| formula | space group | method | remark | result | lab value |
|---|---|---|---|---|---|
| BiHgPb | P3m1 | DFT-LDA | - | atomic volume 27.1 Å³/atom | - |
| Ga<sub>2</sub>MgSc<sub>2</sub> | P4/mbm | r²SCAN | - | transport spin polarisation P<sub>t</sub> (negative for minority spin) 0.0 %; lowest Drude plasma frequency in any crystal direction 2.95 eV; maximum plasma frequency over all directions 4.22 eV; ρλ product 16.4 10⁻¹⁶ Ω m²; resistivity × electron MFP, best axis 10.5 10⁻¹⁶ Ω m²; highest ρλ among the transport axes 22.8 10⁻¹⁶ Ω m² | - |
| As<sub>2</sub>Fe<sub>2</sub>K | I4/mmm | r2SCAN+rVV10 | - | D<sub>calc</sub> 4.73 g/cm^3; energy above the convex hull of competing phases -40 meV per atom; E<sub>coh</sub> 3.73 eV/atom; density of states at the Fermi level 0.39 per eV per atom | - |
| Br<sub>3</sub>Cl<sub>3</sub>Cs<sub>2</sub>Ge<sub>2</sub> | P1 | r2SCAN+rVV10 | - | D<sub>calc</sub> 3.72 g/cm^3; E<sub>coh</sub> 3.19 eV/atom | - |
| beta-lead(II) fluoride | - | HSE | - | theoretical energy band gap 5.74 eV | band gap 5.84 eV (298 K, reflectance) |
| AcSI | P4/nmm | HSE | - | theoretical energy band gap 3.54 eV | - |
| LiBeSb | F-43m | QSGW with the vertex | - | QP energy gap at the vertex-corrected QSGW level 1.74 eV; smallest direct gap in vertex-corrected quasiparticle self-consistent GW 2.81 eV | - |
| W2B | Cmcm | r²SCAN | - | magnetic moment per atom 0.00 μB per atom | - |
| Au<sub>2</sub>BaCuTe<sub>3</sub> | P2<sub>1</sub>/m | r²SCAN | - | ΔH<sub>f</sub> -0.52 eV/atom | - |
| I<sub>2</sub>OSr | R3m | r²SCAN | - | atomic volume 32.4 Å³/atom | - |
| MoPt<sub>2</sub> | Immm | r2SCAN, for the best-conducting or the mean polarisation | - | lowest plasmon energy (best-conducting or mean polarization) 12.70 eV | - |
| Cl<sub>5</sub>KNa<sub>4</sub> | R-3m | r2SCAN+rVV10 | - | magnetic moment per atom 0.00 μB per atom | - |
| BiNaO<sub>8</sub>Te<sub>2</sub> | C2 | GGA-PBEsol | - | e<sub>33</sub>,max 0.88 C/m²; highest longitudinal piezoelectric charge constant 13.7 pC/N; highest longitudinal piezoelectric g constant 91.8 mV m/N; maximum shear piezoelectric coefficient 23.5 pC/N; hydrostatic piezoelectric strain constant 12.3 pC/N; largest squared coupling factor of the longitudinal thickness mode 6.4 % | - |
| strontium nitride bromide | R-3m | r²SCAN | - | ΔH<sub>f</sub> -1.52 eV/atom | - |
| CoNi3Be4 | Im-3m | r²SCAN | - | lowest principal value of ρ<sub>e</sub>-ph at 300 K from the r2SCAN functional 3.67 uOhm cm; resistivity anisotropy ρ<sub>max</sub>/ρ<sub>min</sub> (r2SCAN) 1; phonon contribution to the electrical resistivity at 77 K (Ziman formula) 0.24 uOhm cm; r2SCAN relative temperature coefficient of the electron-phonon resistivity, d(ln ρ)/dT, at 300 K 0.46 % per K; r2SCAN Drude scattering time τ at 300 K 50.0 fs; Drude plasma frequency calculated with r2SCAN 5.17 eV | - |
| NaNbBr3Cl5 | P1 | r2SCAN+rVV10 | without LO-TO splitting | highest-frequency Γ mode without LO–TO splitting 354 cm⁻¹ | - |